DFT results

[r²SCAN] Sc2Pd2Pb in P4/mbm: electronic DOS in a window of about ±0.2 eV centered on the Fermi energy = 0.530 states/eV per atom
[PET-MAD-S 1.6 (machine-learned potential)] CdBe3F8 in C2/m: formation enthalpy = -2.98 eV/atom
[non-SCC DFTB (tight binding)] 6H-carborundum in P6₃mc, No. 186, relaxed from P63mc polymorph 2: ΔE relative to P63mc (form 1) = 1.33 meV per atom
[PBE] TiBiSc₂O₆ in R32, No. 155: volume per atom = 12.9 Å3/atom
[TPSS] InSe (indium(II) selenide), free-standing 2D crystal, +1.5% in-plane biaxial strain: calculated bandgap = 1.37 eV
[PBEsol] Ti₈Si₅Ge₃ in P2/m, No. 10, uniaxial [001] strain of +1%: electronic DOS in a window of about ±0.4 eV centered on the Fermi energy = 0.575 states/eV per atom, strain energy = 0.592 meV per atom, uniaxial normal stress (compression negative) = 1.523 GPa
[PBE] ScMnGe₂Si in Cmmm, No. 65: largest local magnetic moment (spin contribution) = 0.000 Bohr magnetons
[PBEsol] Cr₂Te₃ (dichromium tritelluride) in P3̄1c, No. 163, +3% equibiaxial strain in (0001): net magnetic moment μ = 1.21 μ_B/atom; vs experimental value: unstrained Cr2Te3 (P-31c): net moment = 0.8 μB/atom (from magnetisation measurements)
[r²SCAN] MoNbWC3 in P3m1: volume per atom = 10.7 Å3/atom
[PET-OMat-S (machine-learned potential)] ZnAl₂SnN₄ in Pm, No. 6: volume per atom = 12.2 Å3/atom
[LDA] wurtzite SiGe in P6₃mc, No. 186: polycrystalline longitudinal sound velocity = 6.434 km/s, S-wave velocity of the polycrystalline material = 3.898 km/s, Debye temperature (elastic) = 468.1 K
[PET-OMAD-S (machine-learned potential)] Zr₅C₂N₃ in R3̄m, No. 166, +1.5% equibiaxial strain in (0001): strain energy = 7.125 meV per atom, average in-plane stress (σ_xx + σ_yy)/2 (tensile > 0) = 6.168 GPa
[PBE] Sc₃InN₄ in R3̄m, No. 166: a-axis length = 3.235 Å, unit cell dimension c = 31.39 Å, mass per unit volume = 5.354 g/cc, mean nearest-neighbour (NN) spacing = 2.266 Å, minimum first-shell distance around N = 2.246 Å, maximum distance from N to its first-shell neighbors = 2.327 Å
[PBE] tetragonal diplatinum silicide, +2.4% biaxial (110) strain at constant perpendicular cell length: mean nearest-neighbour (NN) spacing = 2.532 Å, minimum first-shell distance around Si = 2.532 Å, maximum distance from Si to its first-shell neighbors = 2.532 Å
[PBEsol] W₆PtAl in Pm3̄, No. 200: mass per unit volume = 17.88 g/cc, mean nearest-neighbour (NN) spacing = 2.536 Å, a-axis length = 4.974 Å, mean distance d_avg of the 14 nearest atoms from the W site = 2.890 Å
[PBEsol] Ce₂SrPbO₆ in R3, No. 146, -1% equibiaxial strain in (112̄0): a-axis length = 6.065 Å, unit cell dimension c = 14.87 Å, mass per unit volume = 6.990 g/cc, mean nearest-neighbour (NN) spacing = 2.278 Å, minimum first-shell distance around Ce = 2.200 Å, maximum distance from Ce to its first-shell neighbors = 2.285 Å